Q: What does HSE06 give for D019 InTi$_3$ (space group P6$_3$/mmc, No. 194)?
A: The DOS near E$_F$ (about ±0.2 eV) is 0.479 states/eV per atom.

Q: What does r2SCAN give for V (space group Im$\bar{3}$m, No. 229) (+0.75% uniaxial strain along [111]) (remark: doubtful: the average over energy may be far from the value at the Fermi level itself, and can even change the other way)?
A: The DOS near E$_F$ (about ±0.2 eV) is 1.694 states/eV per atom.

Q: What does SevenNet-l3i5 (machine-learned potential) give for B$_2$KO$_6$Ta (space group R$\bar{3}$, No. 148)?
A: The average volume per atom is 13.2 Å3/atom.

Q: What does LDA give for Al$_5$InSb$_6$ (space group C222, No. 21)?
A: The formation enthalpy is -0.18 eV atom⁻¹.

Q: What does LDA give for Fe$_3$Ga (space group Immm, No. 71) (+1% uniaxial strain along [010])?
A: The average volume per atom is 10.9 Å3/atom.
Experimentally, unstrained Fe3Ga (Pm-3m) has a volume of 12.67 Å³/atom (diffraction).

Q: What does HISS+SOC give for AsN$_2$Ti$_3$ (space group P6$_3$/mmc, No. 194)?
A: The calculated E$_g$ is 0.00 eV.

Q: What does SevenNet-0 (machine-learned potential) give for In$_2$MgS$_3$Se (space group P1, No. 1) (+3.6% uniaxial strain along [100])?
A: The average volume per atom is 27.4 Å3/atom.

Q: What does r2SCAN give for NbNi$_3$ (space group Pmmn, No. 59) (-1% uniaxial strain along [010])?
A: The average volume per atom is 12.0 Å3/atom.
Experimentally, unstrained NbNi3 (Pmmn) has a volume of 12.32 Å³/atom (diffraction).